Calculated properties

Calculations on ZnBa2Ge2O7 [P-421m, no. 113] with r2SCAN+rVV10 yield an average volume per atom of 16.1 Å³ per atom.
Calculations on PrRbTe4 [P4/nbm, no. 125] with r2SCANh yield an average volume per atom of 37.6 Å³ per atom. As measured, PrRbTe4 (P4/nbm) has a volume of 36.39 Å³/atom (diffraction).
With HSE06, on the structure from r2SCAN, we obtain for MoYO3 [Pnma, no. 62] an electronic dielectric constant of 5.45.
With DFT (r2SCAN), we obtain for Ga2Ca2GeO7 [P21, no. 4] a total (electronic + ionic) dielectric constant of 14.1.
Calculations on the (30-31) In2Pd3Sr surface [P6/mmm, no. 191] with r2SCAN+rVV10 yield a surface energy per unit area of 1.26 J m⁻².
With the Wannier-Mott model (on r2SCAN's masses and permittivity), we obtain for BaSn3O4 [P-62c] (remark: by the Wannier-Mott model) a calculated electron–hole binding energy counted in the optical gap E_opt of 0.15 eV.
With the study of a defect (r2SCAN, against HSE06's band edges), we obtain for N vacancy in BaHfN2 [P4/nmm] a defect formation energy E_f (EF at midgap, most favorable chemical potentials) of 0.15 eV.
Calculations on Rh4Zn3Al [P4/mmm] with DFT (r2SCAN) yield an enthalpy of formation of -0.65 eV/atom.
Calculations on the Sr_i defect in Ca2Ge7O16 [P-4b2, no. 117] with r2SCAN, against HSE06's band edges yield a donor ionization energy ΔED from the conduction band edge of 0.29 eV and a distance of the deepest charge transition level from the closer band edge of 0.47 eV.
Calculations on Nb2BC [Cmcm, no. 63] with r2SCAN+rVV10 yield an enthalpy of formation of -0.75 eV/atom.
Calculations on the Bi_Cd defect in Cd3Te2S [P3m1, no. 156] with a hydrogen-like model (on r2SCAN+rVV10's band mass) (remark: a hydrogen-like estimate) yield a donor ionization energy ΔED from the conduction band edge of 0.02 eV and a distance of the deepest charge transition level from the closer band edge of 0.02 eV.
With a calculation of effective masses (r2SCAN on HSE06's structure, without spin-orbit coupling), we obtain for beta-tin(II) tetraborate an electron effective mass for density of states calculations of 0.66 m0, a valence-band DOS effective mass of 1.75 m0, a direction-averaged hole mass of 1.80 m0, a closest approach in energy of the next band to the lowest conduction band in the vicinity of the CBM of 0.82 eV, a smallest principal value of the conduction-band effective mass tensor of 0.63 m0 and an effective electron mass mn* in the direction of largest mass of 0.74 m0.
With r2SCANh, we obtain for scheelite-type calcium molybdenum oxide [I41/a, no. 88] a calculated minimum direct energy gap of 4.73 eV, a volumetric mass density of 4.29 g/cm3 and an energy relative to competing phases of -188 meV/atom. Measurements on CaMoO4 (I41/a) find a band gap of 4.5 eV (tetragonal scheelite, single crystal, optical absorption) and a density of 4.23 g/cm³ (powellite, specific gravity of mineral).
Calculations on the (001) surface of ZrCo2B2 [I4/mmm] with DFT (r2SCAN) yield a molecular NH3 adsorption energy (DFT, r2SCAN) of -1.31 eV.
Calculations on orthorhombic perovskite samarium ferrite with r2SCAN+U yield a bulk modulus B of 190 GPa. As measured, it has a bulk modulus of 183 GPa (orthorhombic perovskite, powder, synchrotron XRD in diamond anvil cell).
With r2SCAN, against HSE06's band edges, we obtain for the Va_O defect in tetragonal erbium(III) phosphate (remark: 4f levels left out) an O vacancy donor level below the CBM of 5.41 eV, a distance of the deepest charge transition level from the closer band edge of 2.67 eV and an acceptor transition level relative to the valence band maximum of 7.06 eV.
With r2SCAN+rVV10, we obtain for Ga5As3Te3 [Pc, no. 7] an average volume per atom of 26.2 Å³ per atom.
Calculations on CoO2 (cobalt(IV) oxide) [Pnnm, no. 58] with r2SCAN+U yield a calculated energy gap of 0.00 eV.
With DFT (r2SCAN), we obtain for Cd4RbAs3 [R-3m, no. 166] a volumetric mass density of 5.77 g/cm3, an energy relative to competing phases of -12 meV/atom, a cohesion energy of 2.06 eV/atom and a density of states at the Fermi energy of 0.01 per eV per atom.
With r2SCAN+U, we obtain for TaTiSbO6 [Cc, no. 9] an elongation of the equilibrium crystal habit of 1.14.
With r2SCAN+rVV10, we obtain for C4H10ONBr [P21/c] a volumetric mass density of 1.83 g/cm3, an energy relative to competing phases of 153 meV/atom and a cohesion energy of 4.05 eV/atom.
Calculations on Hf3N [R-3c, no. 167] with DFT (r2SCAN) yield a volumetric mass density of 13.19 g/cm3, an energy relative to competing phases of 23 meV/atom, a cohesion energy of 7.06 eV/atom and a density of states at the Fermi energy of 0.65 per eV per atom.
With r2SCAN+rVV10, we obtain for In4AuCu3Te8 [P1, no. 1] an enthalpy of formation of -0.31 eV/atom.
Calculations on ZrCoSi [Pnma] with DFT (r2SCAN) (remark: the magnetic order is undecided) yield a magnetic moment per atom of 0.27 μB/atom.
With DFT (r2SCAN), we obtain for Sn8Ga7Pt8Re [F-43m, no. 216] (nonmagnetic calculation) an enthalpy of formation of -0.43 eV/atom.
With BEEF-vdW, on RPBE's structures, we obtain for the (0001) Ga3Ni2 surface [P-3m1, no. 164] (slab: large) an adsorption energy ΔE_H calculated with the BEEF-vdW functional of 0.06 eV, a CO adsorption energy (BEEF-vdW) of -0.68 eV and a ΔE_H* − ΔE_CO* (BEEF-vdW) of 0.75 eV.
Calculations on the (101) Al6IrPr surface [P4/mmm, no. 123] with DFT (r2SCAN) yield a WF of 3.72 eV.
Calculations on the neutral Va_W defect in tetragonal strontium nickel tungstate (tungsten chemical potential at its upper limit) with r2SCAN+U yield a formation enthalpy of 13.99 eV.
With DFT (r2SCAN), we obtain for VY6O12 [R-3, no. 148] a calculated energy gap of 0.00 eV.
Calculations on Ni7Mg24LiO32 [P4/mmm, no. 123] with r2SCAN+U yield an elastic shear modulus of 127 GPa and a Young's modulus E of 305 GPa.
Calculations on Sn2AuNi [P-3m1, no. 164] with DFT (r2SCAN) yield an elastic shear modulus of 40 GPa and a Young's modulus E of 107 GPa.
Calculations on the Al_i defect in t-tellurium with r2SCAN+rVV10, against HSE06's band edges yield a donor ionization energy ΔED from the conduction band edge of 0.27 eV, an acceptor transition level relative to the valence band maximum of 0.34 eV and a distance of the deepest charge transition level from the closer band edge of 0.27 eV.